Computed values

## calcium vanadium oxide CaV2O6 (space group C2/m)
TPSSh results
calculated band gap: 3.90 eV

## MgCdSSe (space group Cm)
evGW0@r2SCAN results
calculated band gap: 3.16 eV

## titanium selenide TiSe2 (space group P6_3mc), -0.8% biaxial strain in the (0001) plane
HSE06+D3(BJ) results
calculated band gap: 0.00 eV
lab value: unstrained TiSe2 (1T, normal (undistorted) phase, P-3m1): band gap 0.08 eV (single crystal, ARPES)

## lanthanum scandium indium nitride LaSc2In2N5 (space group Imm2)
HSE06 results
calculated band gap: 1.77 eV

## Y2GaSi2 (space group P4/mbm)
LDA (VWN) results
calculated band gap: 0.00 eV

## A15 Nb3Si (space group Pm-3n), +2% biaxial strain in the (001) plane
mBEEF results
calculated band gap: 0.00 eV
lab value: unstrained Nb3Si (A15, Pm-3n): band gap 0 eV (a metal, no gap)

## gold indium antimonide AuInSb2 (space group P4mm)
HSE06 results
calculated band gap: 0.00 eV

## TaNb2AsBi2 (space group Imm2)
PBEsol results
calculated band gap: 0.00 eV

## Cd-Au-Zn compound Cd2AuZn3 (space group R-3m)
r2SCAN-L results
calculated band gap: 0.00 eV

## epsilon-FeSi (space group P2_13), +2% biaxial strain in the (001) plane
TASK results
calculated band gap: 0.24 eV
lab value: unstrained FeSi (B20, P213): band gap 0.06 eV (approximate value)

## Zr3Ta3CN2 (space group P3m1)
LDA (VWN) results
calculated band gap: 0.00 eV

## lanthanum scandium oxide LaScO3 (space group P6_3/mmc)
HSE06 results
calculated band gap: 4.92 eV
lab value: LaScO3 (Pnma): band gap 6.0 eV (onset of optical conductivity)

## P (space group P2/m), +1% uniaxial strain along [010]
LDA results
calculated band gap: 0.00 eV
lab value: unstrained P (black phosphorus, Cmce): band gap 0.3 eV (direct)

## lithium aluminum germanide LiAlGe (space group F-43m)
r²SCAN results
calculated band gap: 0.30 eV

## Lu2BiSbO6 (space group R3), +1% biaxial strain in the (0001) plane, other dimensions held
PBEsol+D3 results
calculated band gap: 2.81 eV

## rubidium thallium indium chloride RbTlIn2Cl4 (space group P2/m)
HSE06 results
calculated band gap: 2.91 eV